Simulation summary

At the LDA level, perovskite SrTiO3 with 1 W for Ti and 1 Sr vacancy in 4 formula units (lowest arrangement found, stress-free, space group P1, pseudocubic axes a ≤ b ≤ c) (remark: the same calculation in PBEsol on the r2SCAN+rVV10 structure missed its lab check) shows an optical permittivity along a of 6.34, an optical permittivity along b of 6.44 and an optical permittivity along c of 6.13.
At the PBEsol (partly with r2SCAN force constants) + T-matrix level, the O vacancy in indium gallium zinc oxide (space group R3m) (ordered approximation, O position with 1 Ga + 3 In in the first coordination shell, net defect charge +2) (remark: not checked against measurements; the defect's scattering is probably a little low; a weak resonance can come from the cell's size; the real, disordered material conducts heat much less well; a lower structure may have been missed; this charge state may not be the stable one) shows a resonant phonon-scattering frequency of 2.2 THz.
According to r2SCAN+rVV10, a free-standing (101) film of 6 cation layers cut from tetragonal (P42/nmc) ZrO2 (indexed on a 3.6 × 3.6 × 5.2 Å cell, bare) (remark: not checked against measurements; the k-mesh can miss a band edge) has an ionisation energy (mean of both faces) of 7.14 eV, an electron affinity (mean of both faces) of 2.93 eV and a calculated band gap (counting any surface states) of 4.21 eV.
At the HSE06 on r2SCAN geometries level, a Zn atom (neighbours O at 1.90, 1.98 and 1.99 Å; H at 1.80 Å; nearest metal Zn at 2.70 Å; 1.8 Å from the defect) at an O vacancy holding one H (charge 0; as H on metal; the missing O was bonded to 1 In, 1 Ga and 1 Zn; nearest metals Zn at 2.0 Å, Ga at 2.2 Å, In at 2.2 Å, Ga at 3.0 Å and Zn at 3.5 Å) in a-In–Ga–Zn–O with cation ratio In:Ga:Zn = 2:1:1 (remark: not checked against measurements; a learned potential made the glass; the structure isn't a minimum in HSE06; it may ionize in a larger cell; the isotropic part lacks core polarization; this form is never the stable one in HSE06) shows an isotropic ⁶⁷Zn hyperfine coupling of 29.5 MHz, a principal ⁶⁷Zn hyperfine value (smallest in size) of 26.4 MHz, a principal ⁶⁷Zn hyperfine value (middle in size) of 27.3 MHz and a principal ⁶⁷Zn hyperfine value (largest in size) of 35.0 MHz.
At the PBEsol level, molybdenum (space group Im-3m) shows a lattice constant a of 3.130 Å. Measurements on it find a = 3.147 Å (body-centred cubic).
At the RPBE//rev-vdW-DF2 level, hexavanadium tridecaoxide (space group C2/m) (remark: not checked against measurements; its phonons are doubtful; open d shells are described poorly without a U) shows a harmonic enthalpy of formation at 298 K (from solid V and O2 gas at 1 bar) of -2.181 eV/atom.
According to scalar-relativistic Hartree-Fock, an isolated pair of neutral Ru and Os atoms (lowest electronic state found, head-on collision, by centre-of-mass energy) (remark: not checked against measurements; lacks spin-orbit coupling, which matters here) has a distance of closest approach (at 10 eV) of 1.673 Å, a distance of closest approach (at 30 eV) of 1.414 Å and a distance of closest approach (at 100 eV) of 1.172 Å.
At the ωB97M-V//r2SCAN+rVV10 level, the etch step *Hf + *NH2 + HCl(g) → *Hf-Cl + NH3(g) (HCl turning NH2 into NH3) on monoclinic HfO2(001) after amination, with 3.8 bridging NH2 and 3.8 bridging OH per nm² (1.06 nm² surface cell) (remark: not checked against measurements; a better way to the gas may need less; the surface is metastable, as it has a lower form) shows a desorption energy of the gaseous product of 1.27 eV.
At the r2SCAN+rVV10 level, EtSH adsorbed on Ge(100)-(2×1), with one Cl on each dimer atom (0.78 intact molecules per nm²) shows a net Bader charge on the adsorbate of 0.02 e and a vacuum level shift on adsorption of -0.10 eV.
At the HSE06 level, missing oxygen atom in amorphous In-Ga oxide with an In-to-Ga atomic ratio of 1:5 (simulation cell of 180 atoms, sample ID 1) (remark: a learned potential made the glass; not checked against measurements; the RPA puts such levels lower in energy) shows a transition level below conduction band (+2/0, between each charge's most stable site) of -0.04 eV.
At the ωB97M-V//ωB97X-D3(BJ) level, the Te⁺ + NH2⁻ ion-pair channel in electron collisions with gas-phase Te(NH2) (remark: not checked against measurements) shows a thermochemical threshold energy at 0 K of 10.56 eV.
At the transition-state theory on HSE06-D3(BJ)//r2SCAN+rVV10 with a ωB97M-V cluster correction level, the etch step (*Si)(*SiH)2SiH + H2O(g) → (*SiH)2SiH(OH) + *SiH (H2O breaking the Si-Si back bond) on H-terminated Si(110) (one H per surface Si atom) (1.25 nm² surface cell) (remark: r2SCAN+rVV10 missed its lab check on barriers) shows a log10 of the rate of crossing the barrier in s⁻¹ (from the gas at 1 Torr, per free site, 25 °C) of -21.9, a log10 of the rate of crossing the barrier in s⁻¹ (from the gas at 1 Torr, per free site, 250 °C) of -11.4, a log10 of the rate of crossing the barrier in s⁻¹ (from the gas at 1 Torr, per free site, 600 °C) of -5.7 and a log10 of the rate constant of crossing the barrier in s⁻¹ (from the adsorbed state, 25 °C) of -15.6.
According to HSE06+rVV10 on r2SCAN+rVV10 geometries, one Cu atom on suspended single-layer 1H-MoS2 with two adjacent S2 double vacancies, each an empty column (remark: the same calculation in r2SCAN+rVV10 missed its lab check) has an energy relative to the free atom (at the transition state for passing through) of -1.78 eV and an energy relative to an adatom on the pristine sheet (at the transition state for passing through) of -0.41 eV.
At the optB88-vdW//rev-vdW-DF2 level, Ru(CH2C(CH)CH2) adsorbed on Ru(0001) precovered with 11.8 O per nm² (surface cell area 1.02 nm²) (remark: the same calculation in rev-vdW-DF2 missed its lab check on clean surfaces; it binds differently on the clean surface) shows a change in adsorption energy from the clean surface (positive if weaker) of 2.13 eV.
At the r2SCAN+rVV10 level, the band of the symmetric C-H stretch of CH3 bonded to N (4 modes per cell) at the reacting site before the step O-H* + O-Hf(C5H5)(NMe2)2* → (O)2Hf(C5H5)(NMe2)* + HNMe2 (earlier: HfCp(NMe2)3 binds at O-H and loses NMe2 as HNMe2) on a-SiO2 (4.1 OH/nm²) (cell area 1.5 nm²) (remark: one small patch, and a learned potential made the glass) shows a mean length of the stretching bonds of 1.100 Å and a Cartesian force constant between the bond's two atoms (along the bond) of 27.9 eV/Å².
According to ωB97M-V/SMD//B3LYP-D4, the fourth transition state in the aqueous cleavage of the Si-N bond of Si(NH2)3-N(CH3)2 (a cluster model of SiCN) by water (helped by H3PO4) (3 further explicit waters, etchant at 1 mol/L, associative path; at this point: Si-O breaks) has a Si-N Wiberg bond order (bond to the leaving group) of 0.48, an intrinsic atomic orbital charge on the central Si of 1.72 e and an intrinsic atomic orbital charge on the leaving N of -0.47 e.
At the RPBE//rev-vdW-DF2 level, CH3CH2CH2* → CH3CH2CH* + H* on Al/Sc-terminated Al3Sc(111) shows an activation barrier from the adsorbed reactant of 1.06 eV.
At the r2SCAN+rVV10 level, one Co atom on free-standing pristine monolayer 1H-WSe2, at 6% biaxial tension (where it lands) shows a Bader charge of Co of 0.56 e, a shortest Co-Se distance of 2.36 Å and a shortest Co-W distance of 2.60 Å.
At the rev-vdW-DF2 level, surface-bound MoO2(NH2)Br on (001)-oriented, Mo/N-terminated beta-phase Mo2N (remark: this method missed its lab check) shows a formation energy (against Mo(s), HBr(g), NH3(g), H2O(g) and H2(g)) of -5.59 eV.
According to r2SCAN+rVV10, w-ZnO:Sr with Sr at 25% of cation sites (fully relaxed, one Zn36Sr12O48 SQS, uniform switching through the layered hexagonal (P6_3/mmc) structure) has a mean travel of the anions relative to the cations of 1.196 Å and an effective charge of an anion over its travel of -2.01 e.
According to r²SCAN, interstitial B segregated to the tetragonal MoSi2(110)/TiN(111) interface with Ti termination of the TiN (1 solute per 0.71 nm², 4:9 surface unit cell match, twist angle 0.1°, TiN strain 0.9% and 0.6%) (remark: not checked against measurements; an idealized interface, with no sites tried inside the TiN; the conductor would break within itself first) has a free-surface segregation energy from an interstitial site in bulk MoSi2 (negative if bound) (solute on the MoSi2 fracture surface) of -1.90 eV.
At the r²SCAN level, amorphous Ni60Nb40 with one Ni atom replaced by Rh (averaged over the different sites) (remark: a learned potential made the glass) shows a Bader charge of Rh of -1.04 e, a Bader volume of Rh of 17.4 Å³, a magnetic moment of Rh of 0.0 μB and a distance from Rh to its nearest atom of 2.43 Å.
At the r2SCAN+rVV10//rev-vdW-DF2 level, Ti(N(CH3)2)2Cl2 adsorbed on N/Ti-terminated TiN(100) (remark: the same calculation in rev-vdW-DF2 missed its lab check) shows an adsorption energy (negative if bound) of -3.93 eV and a formation energy (against Ti(s), CH4(g), NH3(g), HCl(g) and H2(g)) of -3.62 eV.
At the PBEsol level, Ge4LaRh6 (space group P-6m2) (crystal structure from r2SCAN) shows a product ρλ of resistivity and mean free path (constant mean free path, along a) of 25.5 ×10⁻¹⁶ Ω m², a product ρλ of resistivity and mean free path (constant mean free path, along c) of 17.4 ×10⁻¹⁶ Ω m² and a product ρλ of resistivity and mean free path (constant mean free path, from the conductivity's mean over directions) of 22.1 ×10⁻¹⁶ Ω m².